{"compound": "monoclinic SbAsSe2S", "space_group": "P2_1/c", "method": "r²SCAN+rVV10", "shear modulus G [GPa]": 13, "Young's modulus of elasticity [GPa]": 33}
{"compound": "tetragonal Cs2InBi", "space_group": "I4_1cd", "method": "r²SCAN+rVV10", "shear modulus G [GPa]": 7, "Young's modulus of elasticity [GPa]": 17}
{"compound": "orthorhombic Cu3GaTe4", "space_group": "Pmn2_1", "method": "r2SCAN", "shear modulus G [GPa]": 16, "Young's modulus of elasticity [GPa]": 45}
{"compound": "trigonal HfBi6Te2", "space_group": "P-3m1", "method": "r²SCAN+D4", "shear modulus G [GPa]": 14, "Young's modulus of elasticity [GPa]": 35}
{"compound": "hexagonal Nb2In2N", "space_group": "P6_3/mmc", "method": "r2SCAN", "shear modulus G [GPa]": 62, "Young's modulus of elasticity [GPa]": 160}
{"compound": "tetragonal W4Al3B4", "space_group": "P4_2/nmc", "method": "r²SCAN+rVV10", "shear modulus G [GPa]": 161, "Young's modulus of elasticity [GPa]": 401}
{"compound": "monoclinic ZnIn2TeS3", "space_group": "P2/m", "method": "r²SCAN+rVV10", "shear modulus G [GPa]": 18, "Young's modulus of elasticity [GPa]": 47}
{"compound": "hexagonal V2Be3Zn", "space_group": "P6_3/mmc", "method": "PBEsol", "shear modulus G [GPa]": 124, "Young's modulus of elasticity [GPa]": 297}
{"compound": "monoclinic Ca4SnTe5", "space_group": "C2/m", "method": "r2SCAN", "shear modulus G [GPa]": 26, "Young's modulus of elasticity [GPa]": 63}
{"compound": "orthorhombic Sr3Al2Ge2", "space_group": "Immm", "method": "r2SCAN", "shear modulus G [GPa]": 33, "Young's modulus of elasticity [GPa]": 80}
{"compound": "tetragonal Ag5TlSe", "space_group": "P4/nmm", "method": "r²SCAN+rVV10", "shear modulus G [GPa]": 13, "Young's modulus of elasticity [GPa]": 37}
{"compound": "monoclinic Pt6AsS11", "space_group": "P2/m", "method": "r2SCAN", "shear modulus G [GPa]": 16, "Young's modulus of elasticity [GPa]": 42}
{"compound": "orthorhombic MgTe2", "space_group": "Pnnm", "method": "r²SCAN+rVV10", "shear modulus G [GPa]": 20, "Young's modulus of elasticity [GPa]": 52}
{"compound": "monoclinic K2LiVO4", "space_group": "C2/m", "method": "r2SCAN", "shear modulus G [GPa]": 15, "Young's modulus of elasticity [GPa]": 41}
{"compound": "rhombohedral LiMo2O6", "space_group": "R3", "method": "r²SCAN+rVV10", "shear modulus G [GPa]": 90, "Young's modulus of elasticity [GPa]": 213}
{"compound": "rhombohedral Na2Ca2N", "space_group": "R-3m", "method": "r2SCAN", "shear modulus G [GPa]": 9, "Young's modulus of elasticity [GPa]": 23}
{"compound": "monoclinic Ti2Ta2O9", "space_group": "C2/m", "method": "r2SCAN", "shear modulus G [GPa]": 55.8, "Young's modulus of elasticity [GPa]": 145}
{"compound": "Na5Sc3Se4", "space_group": "P-3m1", "method": "r2SCAN", "shear modulus G [GPa]": 10, "Young's modulus of elasticity [GPa]": 26}
{"compound": "hexagonal LuAlO3", "space_group": "P6_3cm", "method": "r2SCAN", "shear modulus G [GPa]": 102, "Young's modulus of elasticity [GPa]": 261}
{"compound": "hexagonal Re6IrPt", "space_group": "P-6m2", "method": "r2SCAN", "shear modulus G [GPa]": 216, "Young's modulus of elasticity [GPa]": 541}
{"compound": "cinnabar-type HgSe", "method": "r²SCAN+rVV10", "shear modulus G [GPa]": 14, "Young's modulus of elasticity [GPa]": 36, "experiment": "HgSe (F-43m): shear modulus = 14.8 GPa (isotropic average of measured elastic constants)"}
{"compound": "monoclinic Bi2GaO5", "space_group": "C2/c", "method": "r2SCAN", "shear modulus G [GPa]": 34, "Young's modulus of elasticity [GPa]": 91}
{"compound": "monoclinic Ba2V3O9", "space_group": "P2_1", "method": "r²SCAN+U", "shear modulus G [GPa]": 31, "Young's modulus of elasticity [GPa]": 77}
{"compound": "cubic GeV2O4", "space_group": "Fd-3m", "method": "r²SCAN+U", "shear modulus G [GPa]": 84, "Young's modulus of elasticity [GPa]": 219}
{"compound": "orthorhombic K2(NO3)(N3)", "space_group": "Pmc2_1", "method": "r²SCAN+rVV10", "shear modulus G [GPa]": 14, "Young's modulus of elasticity [GPa]": 36}
{"compound": "tetragonal LiAg2Sb", "space_group": "I4/mmm", "method": "r2SCAN", "shear modulus G [GPa]": 18, "Young's modulus of elasticity [GPa]": 49}
{"compound": "rhombohedral Ba3La2Ge2Se4", "space_group": "R-3m", "method": "PBEsol", "shear modulus G [GPa]": 25, "Young's modulus of elasticity [GPa]": 65}
{"compound": "α-WB", "method": "PBEsol", "shear modulus G [GPa]": 217, "Young's modulus of elasticity [GPa]": 542, "experiment": "WB (β, orthorhombic Bf CrB-type, Cmcm): Young's modulus = 608 GPa"}
{"compound": "rhombohedral Fe3RuS8", "space_group": "R-3", "method": "r²SCAN+rVV10", "shear modulus G [GPa]": 142, "Young's modulus of elasticity [GPa]": 332}
{"compound": "triclinic Ag3Cd3Ga11Te20", "space_group": "P1", "method": "r²SCAN+rVV10", "shear modulus G [GPa]": 16, "Young's modulus of elasticity [GPa]": 42}
{"compound": "Co3Mn3Ge2Te4", "space_group": "P-6m2", "method": "r2SCAN", "shear modulus G [GPa]": 15, "Young's modulus of elasticity [GPa]": 38}
{"compound": "monoclinic Mg4BeSi10O25", "space_group": "P2/c", "method": "r2SCAN", "shear modulus G [GPa]": 30, "Young's modulus of elasticity [GPa]": 77}